[Boltzmann equation in the hybrid HSE06] tetragonal hafnium silicate in I4₁/amd, no. 141: highest-to-lowest directional ratio of lattice thermal conductivity κl at 300 K obtained by solving the BTE with HSE06 = 1.18, lowest directional lattice thermal conductivity at 300 K from the Boltzmann transport equation with HSE06 = 18.83 W/mK, average phonon linewidth-to-frequency ratio at 300 K from the Boltzmann transport equation with HSE06 = 1.00 %, average lattice thermal conductivity at 300 K from the Boltzmann transport equation (HSE06) = 19.96 W/mK, κl,avg (HSE06, T = 300 K, grain size 20 nm) = 5.99 W/mK; vs expt.: thermal conductivity = 13.3 W/(m K) (polycrystal, 97.6% dense, 303 K, laser flash and hot disk)
[Boltzmann equation in the hybrid HSE06] rhombohedral ordered LiTa₀.₁₂₅Nb₀.₈₇₅O₃ in R3, no. 146: highest-to-lowest directional ratio of lattice thermal conductivity κl at 300 K obtained by solving the BTE with HSE06 = 1.22, lowest principal lattice thermal conductivity κ_lat at T = 300 K with the HSE06 hybrid functional = 3.14 W/mK, average phonon linewidth-to-frequency ratio at 300 K from the Boltzmann transport equation with HSE06 = 3.40 %, average lattice thermal conductivity at 300 K from the Boltzmann transport equation (HSE06) = 3.37 W/mK
[Boltzmann equation in the hybrid HSE06] orthorhombic W₂O₈P in P2₁2₁2₁, no. 19 (remark: without scattering by electrons; metallic, and in good metals electrons carry most of the heat; the lattice part leaves out scattering by electrons, so may be too high): highest-to-lowest directional ratio of lattice thermal conductivity κl at 300 K obtained by solving the BTE with HSE06 = 1.62, lowest directional lattice thermal conductivity at 300 K from the Boltzmann transport equation with HSE06 = 2.93 W/mK, HSE06 lattice thermal conductivity κ_lat at 300 K, averaged over x, y and z = 3.67 W/mK
[Boltzmann equation in the hybrid HSE06] CaFeOSe in Pnma (remark: without scattering by spins): highest-to-lowest directional ratio of lattice thermal conductivity κl at 300 K obtained by solving the BTE with HSE06 = 1.38, lowest directional lattice thermal conductivity at 300 K from the Boltzmann transport equation with HSE06 = 4.42 W/mK, HSE06 lattice thermal conductivity κ_lat at 300 K, averaged over x, y and z = 5.52 W/mK
[Boltzmann equation in the hybrid HSE06] trigonal GaSiO₃ in P-31m, no. 162: highest-to-lowest directional ratio of lattice thermal conductivity κl at 300 K obtained by solving the BTE with HSE06 = 1.65, lowest directional lattice thermal conductivity at 300 K from the Boltzmann transport equation with HSE06 = 30.78 W/mK, HSE06 average phonon linewidth-to-frequency ratio at 300 K = 0.7 %, HSE06 lattice thermal conductivity κ_lat at 300 K, averaged over x, y and z = 44.09 W/mK
[Boltzmann equation in the hybrid HSE06] chalcopyrite magnesium germanium arsenide: highest-to-lowest directional ratio of lattice thermal conductivity κl at 300 K obtained by solving the BTE with HSE06 = 1.14, lowest directional lattice thermal conductivity at 300 K from the Boltzmann transport equation with HSE06 = 15.05 W/mK, HSE06 average phonon linewidth-to-frequency ratio at 300 K = 0.6 %, average lattice thermal conductivity at 300 K from the Boltzmann transport equation (HSE06) = 15.75 W/mK
[Boltzmann equation in the hybrid HSE06] tetragonal MgCu₂O₄ in I4₁/amd, no. 141: highest-to-lowest directional ratio of lattice thermal conductivity κl at 300 K obtained by solving the BTE with HSE06 = 7.28, lowest directional lattice thermal conductivity at 300 K from the Boltzmann transport equation with HSE06 = 6.53 W/mK, HSE06 average phonon linewidth-to-frequency ratio at 300 K = 0.9 %, average lattice thermal conductivity at 300 K from the Boltzmann transport equation (HSE06) = 33.85 W/mK
[Boltzmann equation in the hybrid HSE06] monoclinic Ni₃LiO₄ in C2/m, no. 12 (remark: without scattering by spins): highest-to-lowest directional ratio of lattice thermal conductivity κl at 300 K obtained by solving the BTE with HSE06 = 1.39, lowest directional lattice thermal conductivity at 300 K from the Boltzmann transport equation with HSE06 = 8.09 W/mK, HSE06 lattice thermal conductivity κ_lat at 300 K, averaged over x, y and z = 9.9 W/mK
[Boltzmann equation in the hybrid HSE06] monoclinic Ru₃Sr₂O₈ in C2/m, no. 12 (remark: without scattering by spins): highest-to-lowest directional ratio of lattice thermal conductivity κl at 300 K obtained by solving the BTE with HSE06 = 1.58, lowest directional lattice thermal conductivity at 300 K from the Boltzmann transport equation with HSE06 = 5.81 W/mK, HSE06 lattice thermal conductivity κ_lat at 300 K, averaged over x, y and z = 7.8 W/mK
[Boltzmann equation in the hybrid HSE06] tetragonal MnNaRb₂F₆ in I4/mmm, no. 139 (remark: without scattering by spins): highest-to-lowest directional ratio of lattice thermal conductivity κl at 300 K obtained by solving the BTE with HSE06 = 1.10, lowest directional lattice thermal conductivity at 300 K from the Boltzmann transport equation with HSE06 = 1.35 W/mK, HSE06 lattice thermal conductivity κ_lat at 300 K, averaged over x, y and z = 1.4 W/mK
[Boltzmann equation in the hybrid HSE06] rhombohedral TiFe₃Bi₃SrO₁₂ in R3, no. 146 (remark: without scattering by spins): highest-to-lowest directional ratio of lattice thermal conductivity κl at 300 K obtained by solving the BTE with HSE06 = 1.07, lowest directional lattice thermal conductivity at 300 K from the Boltzmann transport equation with HSE06 = 1.98 W/mK, HSE06 lattice thermal conductivity κ_lat at 300 K, averaged over x, y and z = 2.03 W/mK
[Boltzmann equation in the hybrid HSE06] monoclinic Cu₂YO₄ in C2/c, no. 15 (remark: without scattering by spins): highest-to-lowest directional ratio of lattice thermal conductivity κl at 300 K obtained by solving the BTE with HSE06 = 1.17, lowest directional lattice thermal conductivity at 300 K from the Boltzmann transport equation with HSE06 = 15.12 W/mK, HSE06 lattice thermal conductivity κ_lat at 300 K, averaged over x, y and z = 16.83 W/mK
[Boltzmann equation in the hybrid HSE06] monoclinic MoAlO₃ in P2₁/m, no. 11 (remark: without scattering by spins): highest-to-lowest directional ratio of lattice thermal conductivity κl at 300 K obtained by solving the BTE with HSE06 = 2.31, lowest directional lattice thermal conductivity at 300 K from the Boltzmann transport equation with HSE06 = 14.00 W/mK, HSE06 lattice thermal conductivity κ_lat at 300 K, averaged over x, y and z = 21.4 W/mK
[Boltzmann equation in the hybrid HSE06] tetragonal Mn₅MgO₈ in I-4m2, no. 119 (remark: without scattering by spins): highest-to-lowest directional ratio of lattice thermal conductivity κl at 300 K obtained by solving the BTE with HSE06 = 1.83, lowest directional lattice thermal conductivity at 300 K from the Boltzmann transport equation with HSE06 = 8.83 W/mK, HSE06 lattice thermal conductivity κ_lat at 300 K, averaged over x, y and z = 13.72 W/mK
[Boltzmann equation in the hybrid HSE06] CuV2O6 in P-1 (remark: without scattering by spins): highest-to-lowest directional ratio of lattice thermal conductivity κl at 300 K obtained by solving the BTE with HSE06 = 2.48, lowest directional lattice thermal conductivity at 300 K from the Boltzmann transport equation with HSE06 = 2.33 W/mK, HSE06 lattice thermal conductivity κ_lat at 300 K, averaged over x, y and z = 4.12 W/mK
[Boltzmann equation in the hybrid HSE06] monoclinic Mn₃Rb₂O₄ in C2/c, no. 15 (remark: without scattering by spins): highest-to-lowest directional ratio of lattice thermal conductivity κl at 300 K obtained by solving the BTE with HSE06 = 1.77, lowest directional lattice thermal conductivity at 300 K from the Boltzmann transport equation with HSE06 = 1.16 W/mK, HSE06 lattice thermal conductivity κ_lat at 300 K, averaged over x, y and z = 1.58 W/mK